Calculated properties

## Sn$_{8}$AuCo (space group C222, no. 21)
SevenNet-0 (machine-learned potential) results
remark: without LO-TO splitting
top optical phonon: 161 cm-1

## wurtzite InAs (space group P6$_{3}$mc, no. 186)
PBEsol results
remark: without LO-TO splitting
top optical phonon: 212 cm-1
measured: InAs (P63mc): highest zone-centre phonon 217.2 cm⁻¹ (nanostructure, 78 K, Raman scattering)

## Sn$_{2}$ZnMgO$_{6}$ (space group R3, no. 146)
SevenNet-l3i5 (machine-learned potential) results
remark: without LO-TO splitting
top optical phonon: 597 cm-1

## InSc$_{3}$O$_{6}$ (space group R3, no. 146)
MACE-MPA-0 (machine-learned potential) results
remark: without LO-TO splitting
top optical phonon: 607 cm-1

## SnBr$_{2}$, atomically thin sheet
PW91 results
remark: without LO-TO splitting
top optical phonon: 157 cm-1

## rock-salt YbO
PET-OMat-S (machine-learned potential) results
remark: without LO-TO splitting
top optical phonon: 371 cm-1

## Sn$_{2}$Ru (space group P4$_{2}$/mnm, no. 136)
PBE results
remark: without LO-TO splitting
top optical phonon: 244 cm-1

## Zr$_{3}$HfO$_{8}$ (space group P$\bar{4}$m2, no. 115)
PBE results
remark: without LO-TO splitting
top optical phonon: 635 cm-1